Computed values

CuNi2Sn (space group Fm-3m) by r²SCAN => pressure dependence ∂ν_i/∂P of the highest-frequency vibration 2.9 cm-1/GPa, Grueneisen coefficient of the highest-lying vibrational mode 2.12, γ_min for phonon modes with ω ≥ 50 cm-1 2.12, B_0 169 GPa
CuGaMg2S4 (space group I-42m) by r²SCAN => clamped-ion dielectric permittivity ε(∞) 5.21, ionic dielectric constant 2.41, refractive index (RI) 2.28, birefringence magnitude 0.103, R (below E_g) 0.153, electronic polarizability 23.0 Å³ per formula unit
CsSnF3 (cesium tin fluoride) (space group Pnma), holes in the valence band by r2SCAN + SOC => 900 K Seebeck coefficient when doped to 1e+18 carriers per cubic centimeter 778 μV K⁻¹, 900 K Seebeck coefficient when doped to 1e+19 carriers per cubic centimeter 580 μV K⁻¹, 900 K Seebeck coefficient when doped to 1e+20 carriers per cubic centimeter 382 μV K⁻¹, 900 K Seebeck coefficient when doped to 1e+21 carriers per cubic centimeter 188 μV K⁻¹
GeMgSe3 (space group P21/m) by r2SCAN and r2SCAN+rVV10 (remark: has imaginary modes) => clamped-ion dielectric permittivity ε(∞) 6.47, ionic dielectric constant 3.34, refractive index (RI) 2.54, birefringence magnitude 0.290, R (below E_g) 0.190, electronic polarizability 20.0 Å³ per formula unit
B6Fe2Gd5 (space group R-3m) by PBEsol => transport e-ph coupling strength of minority-spin electrons 0.14
LaPt2SiSn (space group P4/nmm) by r²SCAN => pressure dependence ∂ν_i/∂P of the highest-frequency vibration 6.5 cm-1/GPa, Grueneisen coefficient of the highest-lying vibrational mode 2.31, γ_min for phonon modes with ω ≥ 50 cm-1 1.8, B_0 131 GPa
Fe6Ge6Hf (space group P6/mmm) by r²SCAN => Hf root mean square displacement (1D RMSD) at 298 K 0.067 Å, Fe root mean square displacement (1D RMSD) at 298 K 0.065 Å, Ge root mean square displacement (1D RMSD) at 298 K 0.072 Å
InSb2Te4 (space group R-3m) by PBEsol + SOC => λ 0.95, Σλ_ν/λ for the three lowest phonon branches (ν = 1–3) 20 %, superconducting critical temperature T_c 5.3 K, superconducting Tc from anisotropic theory 5.5 K, McMillan superconducting critical temperature 5.4 K, Allen-Dynes superconducting critical temperature 5.6 K
barium tungstate-II by r²SCAN (remark: without LO-TO splitting) => maximum zone-center phonon frequency (no LO-TO splitting) 924 cm-1 [lab value: BaWO4 (scheelite, I41/a): highest zone-centre phonon 926 cm⁻¹ (single crystal, 300 K, Raman scattering)]
Ti5As3 (space group Pnma) by PBEsol => critical temperature T_c (Coulomb pseudopotential μ* = 0.10) 4.6 K, critical temperature T_c (Coulomb pseudopotential μ* = 0.16) 2.0 K
CaBi2HfO6 (space group R3), holes by r2SCAN + SOC (remark: The holes are so heavy that they may hop rather than move in bands, which the calculation assumes) => maximum power factor per unit relaxation time (PF/τ) at 300 K 11 ×10¹⁰ W/(m K² s), maximum power factor per unit relaxation time (PF/τ) at 600 K 9.3 ×10¹⁰ W/(m K² s), maximum power factor per unit relaxation time (PF/τ) at 900 K 9.7 ×10¹⁰ W/(m K² s)
BInS2 (space group R-3m) by r²SCAN => upper limit of the phonon spectrum 752 cm-1, ω_LO,max at Γ 752 cm-1, phonon band centre 297 cm-1, θ_D (from mean phonon frequency) 570 K, largest phonon band gap 133 cm-1, E_ZPE 55.3 meV per atom